Calculated properties

BEEF-vdW predicts that Nb4Mn (space group I4/m) has a volume of 16.7 Å³ per atom.

r²SCAN gives Ti4MoWC4 (space group Pm) (+0.75% biaxial strain in the (001) plane) a volume of 11.7 Å³ per atom.

HISS gives ZnIn2O4 (space group Cmcm) a volume of 11.5 Å³ per atom.

LDA predicts that InTaO4 (space group Cmmm) has a volume of 12.0 Å³ per atom. Experiment gives InTaO4 (P2/c) a volume of 11.98 Å³/atom (diffraction).